| Formula | Space group | System | Method | Calculated electronic band gap [eV] | lab value |
|---|---|---|---|---|---|
| Na2PdS2 | Cmc21, #36 | - | HSE06+D3 | 2.08 | - |
| Cu2InAlSeS3 | P1 | - | an optimally tuned hybrid with spin-orbit coupling | 2.10 | - |
| Ag3Sb4Te8 | R-3m, #166 | - | r²SCAN+rVV10 | 0.00 | - |
| CdGeP2 chalcopyrite | - | - | r²SCANh | 1.79 | band gap 1.8 eV |
| AgGaTeSe | I212121 | - | an optimally tuned hybrid with spin-orbit coupling | 1.42 | - |
| Na2ZnSe2 | Ibam | - | r²SCAN | 2.54 | band gap 2.9 eV (powder, diffuse reflectance) |
| cubic Y2O3 | - | - | r²SCAN | 4.67 | band gap 5.6 eV (cubic) |
| Nb3Sb2Te5 | P42/mnm, #136 | - | HSE | 1.27 | - |
| Ca3Zn2P4 | C2/m, #12 | - | HSE | 0.11 | - |
| BiScS3 | Pnma, #62 | start: r²SCAN | GW (G0W0 from r²SCAN) | 2.38 | - |
| LaCuOTe | P4/nmm, #129 | - | HSEsol | 2.14 | band gap 2.29 eV (powder, 293 K, diffuse reflectance) |
| ordered AlSb0.5P0.5 | I-42d, #122 | - | DD-RSH-CAM with spin-orbit coupling | 1.79 | - |
| TiSn7O16 | Pmmm | - | HSE | 3.44 | - |
| AgZr7O16 | P1, #1 | - | PBE0 | 3.03 | - |
| LaAgTiO4 | P4/nmm, #129 | - | HSE | 3.07 | - |
| Cu3NbTe4 | I-42m | - | r²SCAN | 0.00 | - |
| cubic Ca2Ge | - | - | HSE | 1.03 | - |
| Al3Ti9N6H | P-31m, #162 | spin polarization neglected | r²SCAN | 0.00 | - |
| Cd2P2Se6 | C2/m, #12 | - | HSE | 2.06 | Cd2P2Se6 (rhombohedral, R-3): band gap 2.28 eV |
| chalcopyrite LiInSe2 | I-42d, #122 | - | HSE | 2.60 | LiInSe2 (Pna21): band gap 2.83 eV (298 K) |
| Zr4ZnGa10Al | P4mm, #99 | - | r²SCAN+rVV10 | 0.00 | - |
| GdBrF2 | P21/m, #11 | - | HSE | 5.35 | - |
| LiAlTiO4 | P4322 | - | DD-r²SCANH | 5.88 | - |
| AgCd15Be8O24 | P1 | - | HSE | 1.75 | - |